monoclinic Sn<sub>4</sub>H<sub>8</sub>N<sub>2</sub>S<sub>2</sub> (space group C2/c)
functional: r2SCAN+rVV10
volume: 16.3 Å³ per atom

Al7PN2Sb4 (space group R3m)
functional: r²SCAN
volume: 22.2 Å³ per atom

triclinic C<sub>8</sub>H<sub>12</sub>Cl<sub>4</sub>N<sub>4</sub>O<sub>2</sub>V<sub>2</sub> (space group P-1)
functional: HSE06+D3
volume: 13.6 Å³ per atom
measured: volume 13.76 Å³/atom (120 K, diffraction)

rhombohedral MgSn<sub>2</sub>Pb<sub>2</sub>S<sub>5</sub> (space group R3m)
functional: r²SCAN
volume: 24.0 Å³ per atom

orthorhombic GaAlNBi (space group Pmn2<sub>1</sub>)
functional: rev-vdW-DF2
volume: 19.9 Å³ per atom

tetragonal AlBaGeF (space group P4/nmm)
functional: SG4
volume: 21.4 Å³ per atom

monoclinic C<sub>3</sub>ClN (space group P2<sub>1</sub>/m), at 1.5 GPa
functional: HSE06+D3
volume: 16.5 Å³ per atom

trigonal GaInAs<sub>2</sub> (space group P3m1), +2.4% biaxial strain in the (10-10) plane
functional: r²SCAN
volume: 26.5 Å³ per atom